GaBiAu2O4 (P-3m1) | PBEsol | c33: 385.9 GPa | c44: 19.82 GPa | Hill-averaged Poisson ratio: 0.389 | speed of sound (longitudinal, polycrystalline): 3.828 km/s | transverse sound velocity vt of the polycrystalline aggregate: 1.630 km/s | elastic Debye temperature θD: 225.2 K
InGaS2 (R3m) | r2SCAN+D3(BJ) | mean atomic volume: 24 Å^3/atom
Au4Pd (C2/m), -1.5% biaxial strain in the (010) plane | PBEsol (remark: doubtful) | energy difference ΔE with respect to the unstrained lattice: 3.639 meV per atom
fcc Ni | PBE | c12: 158.3 GPa | c44: 132.1 GPa | largest on-site spin moment: 0.714 μ_B | Hill-averaged Poisson ratio: 0.290 | speed of sound (longitudinal, polycrystalline): 6.065 km/s | transverse sound velocity vt of the polycrystalline aggregate: 3.298 km/s; vs lab value: C12 147.3 GPa (cubic, single crystal, 298 K), C44 131.7 GPa (0 K), ordered moment 0.6 μB (fcc, for Ni, 0 K, neutron diffraction), Poisson's ratio 0.312 (polycrystal, 293 K, soft), longitudinal speed of sound 6.04 km/s (polycrystal, 295 K), transverse speed of sound 3000 m/s (298 K)
MgZnSSe (Pmm2), +2% uniaxial strain along [001], other dimensions held | PBE | calculated band gap Eg: 1.9 eV
Al5Nb (R-3c) | PBE | mass density: 3.846 g cm⁻³ | ⟨dNN⟩: 2.755 Å | lattice parameter a: 5.053 Å | c-axis length: 26.69 Å | avg. NN distance at the Nb site (12 neighbors): 2.847 Å
tetragonal TiPbO3 (P4mm), -1.2% biaxial strain in the (110) plane | r2SCAN (remark: doubtful) | electron effective mass m*: 0.95 m0
TaAlN2 (P-3m1) | LDA (remark: doubtful: it includes the strain energy of another functional's geometry) | ΔHf: -1.6 eV/atom
PdFeB2 (Pmc2_1) | SevenNet-l3i5 (machine-learned potential) (remark: doubtful: it relaxed to a cell whose proportions differ from the given one's by over 8%) | mean atomic volume: 10 Å^3/atom
ReWS4 (P2_1/m) | r2SCAN | electronic density of states near the Fermi level (within about 0.4 eV): 0.293 states/eV per atom
HfGe2Si3N8 (Pm), +0.8% biaxial strain in the (100) plane | MACE-MPA-0 (machine-learned potential) | mean atomic volume: 12 Å^3/atom
MoSeTe (P-3m1), +3% biaxial strain in the (0001) plane | PBE+D3(BJ) (remark: without LO-TO splitting) | highest-frequency Γ mode without LO–TO splitting: 314 cm^-1
ZnIn2GeO6 (P-6m2) | MACE-MPA-0 (machine-learned potential) (remark: without LO-TO splitting) | highest-frequency Γ mode without LO–TO splitting: 727 cm^-1
Ga2CdS4 (Fd-3m) | HSE06 | calculated band gap Eg: 2.5 eV; vs lab value: Ga2CdS4 (defect chalcopyrite, I-4): band gap 3.44 eV (298 K)
MnFeGe2O6 (C2/c) | PBE+U | ΔHf: -2.0 eV/atom
WNb3Si4 (Pm) | PET-MAD-S 1.6 (machine-learned potential) (remark: doubtful: it relaxed to a cell whose proportions differ from the given one's by over 8%) | lowest optical-branch frequency at the BZ center (negative for an imaginary mode): 126.2 cm^-1